- N5Sc4Y [R-3m]: MACE-MPA-0 (machine-learned potential) (remark: without LO-TO splitting) maximum zone-center phonon frequency (no LO-TO splitting) 628 1/cm
- Na2AgI3 [P-3m1], -0.8% biaxial strain in the (0001) plane: SevenNet-0 (machine-learned potential) (remark: without LO-TO splitting) maximum zone-center phonon frequency (no LO-TO splitting) 158 1/cm
- Al4GaN6Sc [P3m1]: SevenNet-0 (machine-learned potential) (remark: without LO-TO splitting) maximum zone-center phonon frequency (no LO-TO splitting) 795 1/cm
- MgPb4S4Se [Cm]: PET-OMat-S (machine-learned potential) (remark: without LO-TO splitting) maximum zone-center phonon frequency (no LO-TO splitting) 231 1/cm
- Al4GaIn7N12 [P3m1]: GGA-PBEsol (remark: without LO-TO splitting) maximum zone-center phonon frequency (no LO-TO splitting) 731 1/cm
- GeSi2 [I-4m2], -2% uniaxial strain along [001]: GGA-PBE (remark: without LO-TO splitting) maximum zone-center phonon frequency (no LO-TO splitting) 474 1/cm
- AlGaInSb3 [P3m1]: PET-MAD-S 1.6 (machine-learned potential) (remark: without LO-TO splitting) maximum zone-center phonon frequency (no LO-TO splitting) 313 1/cm
- AlGaO3 [R3c]: SevenNet-0+D3(BJ) (machine-learned potential) (remark: without LO-TO splitting) maximum zone-center phonon frequency (no LO-TO splitting) 704 1/cm
- nickel phosphorus trisulfide, nanosheet: LDA (remark: doubtful; without LO-TO splitting) maximum zone-center phonon frequency (no LO-TO splitting) 539 1/cm
- C2SiTa [P3m1]: SevenNet-l3i5 (machine-learned potential) (remark: without LO-TO splitting) maximum zone-center phonon frequency (no LO-TO splitting) 828 1/cm
- Ga2Y [P6/mmm], +1.5% uniaxial strain along [0001]: MACE-MPA-0 (machine-learned potential) (remark: without LO-TO splitting) maximum zone-center phonon frequency (no LO-TO splitting) 259 1/cm
- scheelite-type cerium(IV) germanate: SevenNet-0 (machine-learned potential) (remark: without LO-TO splitting) maximum zone-center phonon frequency (no LO-TO splitting) 686 1/cm
- CCdGeS [Pmm2]: r²SCAN (remark: without LO-TO splitting) maximum zone-center phonon frequency (no LO-TO splitting) 725 1/cm
- cadmium silicon arsenide [Aem2]: PET-OMAD-S (machine-learned potential) (remark: without LO-TO splitting) maximum zone-center phonon frequency (no LO-TO splitting) 395 1/cm
- tetragonal thallium monoselenide [I4/mcm]: GGA-PBEsol (remark: without LO-TO splitting) maximum zone-center phonon frequency (no LO-TO splitting) 190 1/cm
- Cs2CuGaI6 [Fm-3m]: GGA-PBE (remark: without LO-TO splitting) maximum zone-center phonon frequency (no LO-TO splitting) 111 1/cm
- B5GaN3P3 [Amm2]: GFN1-xTB (tight binding) (remark: doubtful: it relaxed to a cell whose proportions differ from the given one's by over 8%; without LO-TO splitting) maximum zone-center phonon frequency (no LO-TO splitting) 1462 1/cm
- CdMgO4Pb2 [Pm]: MACE-MPA-0 (machine-learned potential) (remark: without LO-TO splitting) maximum zone-center phonon frequency (no LO-TO splitting) 534 1/cm
- AlLuSe8Ta2 [Cm]: PET-MAD-S 1.6 (machine-learned potential) (remark: without LO-TO splitting) maximum zone-center phonon frequency (no LO-TO splitting) 363 1/cm
- CdLi3 [Fm-3m]: vdW-DF2 (remark: without LO-TO splitting) maximum zone-center phonon frequency (no LO-TO splitting) 359 1/cm
- hexagonal diamond Si [P63/mmc], +0.5% biaxial strain in the (10-10) plane: PET-OMAD-S (machine-learned potential) (remark: without LO-TO splitting) maximum zone-center phonon frequency (no LO-TO splitting) 497 1/cm [experiment: unstrained Si (4-layer polytype, P63/mmc): highest zone-centre phonon = 516 cm⁻¹ (powder, Raman at room temperature)]
- BaHfNbO6Sr [Pmmm]: SevenNet-0 (machine-learned potential) (remark: without LO-TO splitting) maximum zone-center phonon frequency (no LO-TO splitting) 675 1/cm
- germanium phosphide, nanosheet, +0.75% biaxial strain in its plane: PET-OMAD-S (machine-learned potential) (remark: without LO-TO splitting) maximum zone-center phonon frequency (no LO-TO splitting) 382 1/cm
- ordered Al0.75In0.25P [P-43m]: GGA-PBEsol (remark: without LO-TO splitting) maximum zone-center phonon frequency (no LO-TO splitting) 423 1/cm